When cubic Al4Sb3As in P-43m, cubic is calculated with DFT (LDA) (remark: without LO-TO splitting), the maximum zone-center phonon frequency (no LO-TO splitting) is 360 cm⁻¹.
We ran Stillinger-Weber (force field) on wurtzite GaN (+2% (0001) biaxial strain) (remark: without LO-TO splitting) and found that its maximum zone-center phonon frequency (no LO-TO splitting) is 847 cm⁻¹. In experiments on unstrained GaN (P63mc), the highest zone-centre phonon is 692 cm⁻¹ (300 K, inelastic x-ray scattering).